First-principles data

ScLaGe (#129) / r²SCAN / mean atomic volume 26 Å³/atom
Cu3Zr2 (#139) / r²SCAN / mean atomic volume 16 Å³/atom
calcium gallate (#11) / r²SCAN / mean atomic volume 11 Å³/atom; vs experiment: CaGa2O4 (P21/c): volume = 13.29 Å³/atom (diffraction)
Bi2Hg2PtPd (#2) / r2SCAN+rVV10 / mean atomic volume 23 Å³/atom
PaCsAsP (#166) / r²SCAN / mean atomic volume 32 Å³/atom
CuAlTe2 (I-42d) / r2SCAN+rVV10 / mean atomic volume 27 Å³/atom
Sn3GaNi4TaHf3 (#111) / r²SCAN / mean atomic volume 18 Å³/atom
Al5As3Se3 (#8) / r2SCAN+rVV10 / mean atomic volume 24 Å³/atom
double perovskite WFeBa2O6 (#225) / r²SCAN / mean atomic volume 13 Å³/atom; vs experiment: volume = 13.46 Å³/atom (diffraction)
Ta2LiN3 (#12) / r²SCAN / mean atomic volume 10 Å³/atom
RuSnIn14La16O48 (#2) / HSEsol / mean atomic volume 14 Å³/atom
W17RuS36 (#38) / r2SCAN+rVV10 / mean atomic volume 18 Å³/atom